Computed values

Q: What does PBEsol give for CuAl2 (I4/mmm)?
A: The volume is 14.3 Å³/atom.
Measurements on CuAl2 (I4/mcm) find a volume of 14.96 Å³/atom (diffraction).

Q: What does vdW-DF-C09 give for InBN2 (No. 156)?
A: The volume is 10.6 Å³/atom.